Crystal; Space group; Case; Functional; Computed band gap [eV]; experiment
ordered WSe1.5Te0.5; P3m1, no. 156; (0001) in-plane biaxial strain of -0.5%; PBE0@PBE; 1.9; -
Ba10InAl10Bi; Pmm2; -; r2SCAN+SOC; 0.0; -
YNbO4; P2/c; +1.6% biaxial strain in the (001) plane; PBEsol; 3.4; unstrained YNbO4 (monoclinic fergusonite, C2/c): band gap 4.55 eV (powder, UV-vis diffuse reflectance)
Zn3SSe2; P3m1, no. 156; -; GW (G0W0 from PBE); 1.9; -
In5Bi3; I4/mcm, no. 140; ε = -3% along [110], all other strain components zero; LDA; 0.0; unstrained In5Bi3 (tetragonal, I4/mcm): band gap 0 eV (a metal, no gap)
MgHg3Zn2S6; P3m1, no. 156; [0001] axis strained uniaxially by -0.75%; HSE06@PBE; 1.2; -
Sc2AlN3; Immm; -; PBE0; 2.2; -
ZnSiN2; R3m, no. 160; -; HSE06; 2.0; -
Ga4PAs3; Amm2; +1.5% biaxial strain in the (001) plane; LDA; 0.3; Ga4PAs3 (alloy, F-43m): band gap 1.72 eV (film, photoluminescence)
La2RuAlO6; I4/m, no. 87; +1% biaxial strain in (001), no Poisson relaxation; LDA; 0.0; -
PbCd5S3Se3; Cm, no. 8; under +0.75% shear between [100] and [010]; HSE06@PBE; 1.5; -
ZnGeO2; Cmc21, no. 36; -; rev-vdW-DF2; 1.3; -
Mg2GeTiO6; P4/mmm; -; PBEsol; 1.8; -
LaRhO3; R-3c, no. 167; -; r2SCAN; 0.9; LaRhO3 (Pnma): band gap 1.35 eV
HfTiSi2; Pmc21; -1.2% uniaxial strain along [100]; optB88-vdW; 0.0; -
CdInGaTe4; P222, no. 16; -; LDA; 0.6; -